DFT results

formula	space group	case	theory	remark	result	observed
intermetallic BaCuNiGa	R3m, #160	-	HSE06	-	formation energy -0.20 eV atom⁻¹	-
sodium barium arsenide NaBaAs	P$\bar{6}$m2, #187	-	LDA	-	elastic modulus C$_{44}$ 8.21 GPa; ν$_H$ 0.318; longitudinal sound velocity v$_l$ (polycrystalline) 3.435 km s⁻¹; transverse acoustic velocity v$_T$ in polycrystalline form 1.776 km s⁻¹; Debye temperature from elastic wave velocities 192.5 K	-
intermetallic CoIn$_4$	Ccce, #68	constrained to the CoSn$_4$ lattice	HSE06	doubtful: the cells may be in different spin or electronic states, so their differences needn't come from the stated change	density of electronic states g(E) within roughly 0.4 eV on either side of the Fermi level 0.347 states/eV per atom; max. Γ phonon freq. (computed cell) 214.1 cm⁻¹	-
Co2Ni3Ag	P4/mmm	-	PBEsol	-	formation energy 0.12 eV atom⁻¹	-
HgZn4Te4S	I-4	-	HSE06	without LO-TO splitting	ω$_{max}$(Γ) 274 cm⁻¹	-
Al$_4$N$_3$As	R$\bar{3}$m, #166	-	r2SCAN+rVV10	-	atomic volume 10.7 Å^3/atom	-
strontium magnesium bismuth hydride SrMgBiH	P4/nmm, #129	-	vdW-DF3-opt1	-	formation energy -0.68 eV atom⁻¹	-
cubic inverse perovskite Sr$_3$GeO	-	-	rev-vdW-DF2	-	atomic volume 25.6 Å^3/atom	Sr3GeO (Pnma): volume 25.73 Å³/atom (diffraction)
hafnium tantalum gallium nitride HfTa$_3$Ga$_2$N$_2$	P3m1, #156	-	SevenNet-0 (machine-learned potential)	doubtful: it relaxed to a cell whose proportions differ from the given one's by over 8%	atomic volume 14.4 Å^3/atom	-
AgGaCl4	I-4	-	vdW-DF	doubtful: it relaxed to a cell whose proportions differ from the given one's by over 8%	electron band mass 0.58 mₑ	-
scandium aluminum nitride ScAl$_5$N$_6$	P$\bar{4}$m2, #115	-	TASK	-	calculated direct band gap 3.899 eV	-
CaBe2PAs	I4mm	-	HSEsol	-	calculated bandgap energy 1.21 eV	-
Ag3PtCu2Al2	Fmmm	-	PBEsol	-	bulk elastic modulus 149 GPa	-
Cu$_2$B$_2$S$_3$Se	C2, #5	-	PET-OMat-S (machine-learned potential)	-	isotropic shear modulus μ (Hill approximation) 57.92 GPa; polycrystalline Young's modulus (Hill) 147.1 GPa; ν$_H$ 0.270; longitudinal sound velocity v$_l$ (polycrystalline) 6.380 km s⁻¹; transverse acoustic velocity v$_T$ in polycrystalline form 3.582 km s⁻¹; Debye temperature from elastic wave velocities 482.4 K	-
Zn$_5$S$_2$SeTe$_2$	R3m, #160	ε_[1$\bar{1}$00] = +1%, uniaxial	PBEsol	-	lowest q = 0 optical phonon frequency ν$_{opt}$ (minus sign if imaginary) 32.81 cm⁻¹	-
Li2ZnSiSe2S2	C2	-	DSH	-	calculated direct band gap 4.711 eV	-
intermetallic ScPtPdIn	F$\bar{4}$3m, #216	-3.6% isotropic strain within the (111) plane	r2SCAN	without LO-TO splitting	ω$_{max}$(Γ) 245 cm⁻¹	-
Ca3LaFe4C4	I4mm	-1.5% biaxial strain in the (100) plane, other dimensions held	SevenNet-0 (machine-learned potential)	without LO-TO splitting	ω$_{max}$(Γ) 476 cm⁻¹	-
In$_2$Al$_2$NSb$_3$	P$\bar{4}$m2, #115	-	HSE06	without LO-TO splitting	ω$_{max}$(Γ) 367 cm⁻¹	-
TaVB4	P6/mmm	1 + 1 superlattice	r2SCAN	-	density of electronic states g(E) within roughly 0.4 eV on either side of the Fermi level 0.377 states/eV per atom; polarization-averaged intraband plasma energy 6.623 eV; unscreened plasma energy in the basal plane 6.771 eV; Drude plasma energy ħω_p along the c axis 6.316 eV; direction-averaged ρλ 7.186 10⁻¹⁶ Ω m²; product of resistivity and electron mean free path in the ab plane 6.879 10⁻¹⁶ Ω m²	-
MgZn2SSe2	P3m1	-	HSE06	-	calculated direct band gap 1.506 eV	-
Cu$_2$SiS$_3$	Cmc2$_1$, #36	ε_[100] = +2%, uniaxial	PBEsol	-	lowest q = 0 optical phonon frequency ν$_{opt}$ (minus sign if imaginary) 65.92 cm⁻¹; mean high-frequency relative permittivity 9.120; zero-frequency electronic refractive index (directional average) 3.020	-
Mg$_2$SeTe	P3m1, #156	P = 3 GPa	HSE06	-	calculated bandgap energy 2.80 eV	-
Mg2Nb2O7	C2/m	-	MS1	-	atomic volume 13.6 Å^3/atom	-